DFT results

At the HSE03 level, Sc substituting for Al (site 4 of 4) in GaAl2N3 [P3m1] (25% Sc) shows a computed widest gap near the Fermi level of 3.757 eV and a computed gap between filled and empty levels of 3.757 eV. When GaAl2N3 (alloy, P63mc) is measured, the band gap is 4.87 eV (film, optical transmittance and reflectance).
At the PBE0@PBE level, a sheet of hafnium trisulfide [P2$_1$/m] (1 layer) shows an ionization potential of 6.84 eV.